DFT results

| crystal | space group | observed | theory | E_f [eV atom⁻¹] |
|---|---|---|---|---|
| tetragonal MgSc3Co2 | P4/mmm, tetragonal | - | r²SCAN | -0.29 |
| tetragonal SrPbO3 (strontium plumbate) | I4/mcm, tetragonal | SrPbO3 (Pnma): formation enthalpy = -949.4 kJ/mol (powder, 298.15 K, isoperibol solution calorimetry in 6M HCl) | LDA | -2.06 |
| tetragonal Mg2SnSiP4 | I-4, tetragonal | - | rVV10 | -0.41 |
| rhombohedral ZnReO3 | R-3, rhombohedral | - | GAM | -0.92 |
| orthorhombic ReCrB2 | Amm2, orthorhombic | - | PET-OMat-S (machine-learned potential) | -0.35 |
| NbRh3Ga2 | P4/mmm | - | MS-PBEl | -0.71 |
| monoclinic InSiTe3 | C2/m, monoclinic | - | rVV10 | -0.17 |
| tetragonal W2IrCo | I4/mmm, tetragonal | - | r²SCAN | -0.05 |
| Hf2CB | I41/amd | - | TM | -0.77 |
| RbAuS2 | P4/mbm | - | PBEsol | -0.60 |
| orthorhombic Zr5In3 | Cmmm, orthorhombic | - | PET-OMat-S (machine-learned potential) | -0.25 |
| tetragonal LaRh2B2N | I4/mmm, tetragonal | - | HSE06 | -1.11 |